Simulation summary

tetragonal zirconium tin oxide ZrSnO4 in I41/amd | HSE06 | softest optical mode frequency at q = 0 (negative if unstable): 79.57 1/cm
cubic gallium aluminum nitride Ga3AlN4 in P-43m, (001) plane strained biaxially by +0.8% | MS-B86bl | total energy per atom referenced to zero strain: 0.802 meV/atom | half-trace of the in-plane stress tensor (compression negative): 1.759 GPa
orthorhombic yttrium rhodium carbide YRhC2 in Amm2, -2% axial strain in the [010] direction | PBEsol | average DOS within approximately ±0.2 eV of the Fermi level: 0.206 states/eV per atom | total energy per atom referenced to zero strain: 3.687 meV/atom | uniaxial stress (tension positive): -4.560 GPa
orthorhombic sodium silver chloride Na2AgCl3 in Immm, (001) plane strained biaxially by +2% | PBE0 | volume per atom: 23 Å³/atom
hexagonal SnBeSeTe in P63mc | rVV10 | E_form: -0.3 eV/atom
tetragonal intermetallic HfScCu in P4/mmm | LDA (remark: doubtful: the average over energy may be far from the value at the Fermi level itself, and can even change the other way) | average DOS within approximately ±0.2 eV of the Fermi level: 1.351 states/eV per atom
orthorhombic Mg2TiO4 (magnesium orthotitanate) in Imma | rigid-ion Morse (force field) | volume per atom: 11 Å³/atom
trigonal lithium lanthanum antimonide Li3LaSb2 in P-3m1 | LDA (remark: doubtful: the gap is so narrow that the bands may be crossed or inverted) | theoretical minimum direct band gap: 0.569 eV
LuAuO2 in R-3m | N12 | compression modulus: 131 GPa
hexagonal intermetallic Ti3Pt2CoAl3 in P-62m | r²SCAN | E_form: -0.8 eV/atom
orthorhombic Ag2HgGeS2Te2 in Fmm2 | r²SCAN+SOC | E_form: -0.2 eV/atom
rhombohedral In4SiGe3O14 in R-3m | HSE06 | theoretical bandgap: 3.2 eV
hexagonal Al4SiC4 in P63mc, [1-100] axis strained by +3%, remaining dimensions unchanged | AM05 | theoretical bandgap: 0.8 eV [experiment: unstrained Al4SiC4 (hexagonal, P63mc): band gap = 2.4 eV (single crystal, UV-Vis-NIR transmittance)]
monoclinic calcium cadmium bromide Ca2CdBr6 in C2/m | SevenNet-l3i5+D3(BJ) (machine-learned potential) | compression modulus: 15 GPa
rock-salt ZrN in Fm-3m, +3% biaxial strain in the (111) plane, other dimensions held | r²SCAN | avg. NN distance r_NN: 2.339 angstrom | smallest first-neighbour distance of nitrogen: 2.339 angstrom | first-shell N bond distance (max.): 2.339 angstrom
KMgBN2 in I-4m2 | r²SCAN | volume per atom: 18 Å³/atom
triclinic BiTeH in P-1 | rVV10 | compression modulus: 19 GPa
ScGaAl2N4 in P3m1, at 6 GPa | HSE06 | theoretical minimum direct band gap: 4.432 eV
orthorhombic La4Zn4As3P in Imm2 | PBEsol | compression modulus: 82 GPa
tetragonal barium chromium nickel arsenide BaCrNiAs2 in I-4m2, at p = 8 GPa | optPBE-vdW | volume per atom: 19 Å³/atom
trigonal Sr2TeI2 in P-3m1 | rVV10 | volume per atom: 42 Å³/atom
B2 RuAl in Pm-3m, +0.75% biaxial strain in the (110) plane | vdW-DF3-opt2 (remark: without LO-TO splitting) | maximum zone-center phonon frequency (no LO-TO splitting): 316 1/cm
monoclinic intermetallic ZrV5 in P2/m | r²SCAN | volume per atom: 15 Å³/atom
tetragonal Al4AsSb3 in I-42m | PET-OMAD-S (machine-learned potential) | elastic stiffness c44: 39.52 GPa | polycrystalline Poisson's ratio ν (Hill average): 0.263 | empirically estimated Vickers hardness: 4.628 GPa | aggregate compressional wave velocity V_P: 4.795 km/s | shear sound speed (polycrystalline): 2.718 km/s | Debye temperature (elastic): 298.4 K
monoclinic Pt2Cl5F3 in Cm | r²SCAN | shear modulus (VRH average): 18.83 GPa | Hill Young's modulus E_H: 48.26 GPa | polycrystalline Poisson's ratio ν (Hill average): 0.281 | aggregate compressional wave velocity V_P: 3.407 km/s | shear sound speed (polycrystalline): 1.880 km/s
MgLuZn in P-62m, on the lattice of MgLaZn | PBEsol | average DOS within approximately ±0.2 eV of the Fermi level: 0.811 states/eV per atom
rhombohedral cadmium mercury manganese oxide CdHg2Mn2O5 in R3m, lattice fixed to that of CdHg2Zn2O5 | r²SCAN+rVV10 | magnetic moment: 0.9 μ_B/atom
CoSn2 in I4/mcm | vdW-DF3-opt2 | theoretical bandgap: 0.0 eV
tetragonal barium platinum zinc silicide BaPtZn2Si in I4mm | HSE06 | volume per atom: 21 Å³/atom
NiCuAg3 in Cm | AM05 | average DOS within approximately ±0.2 eV of the Fermi level: 0.432 states/eV per atom
rhombohedral AgCNS in R3m, +1.5% axial strain in the [1-100] direction | r²SCAN+SOC | volume per atom: 23 Å³/atom [experiment: unstrained AgCNS (C2/c): volume = 18.00 Å³/atom (293 K, diffraction)]
hexagonal Hf4ZnC2S in P-6m2 | HSE06 | average DOS within approximately ±0.2 eV of the Fermi level: 0.330 states/eV per atom